monoclinic Ti7Si16TeO48 (space group P2) by r2SCANh -> enthalpy of formation -3.02 eV/atom
rhombohedral La4IrCu2Si3HCl (space group R3m) by r2SCAN -> enthalpy of formation -0.98 eV/atom
crednerite (CuMnO2) by r2SCAN -> enthalpy of formation -1.52 eV/atom
NiAs-type TiSb (space group P63/mmc) by r2SCAN+rVV10 -> enthalpy of formation -0.58 eV/atom; vs lab value: formation enthalpy -127 kJ/mol (give or take 0.025, at 298 K, by direct synthesis calorimetry)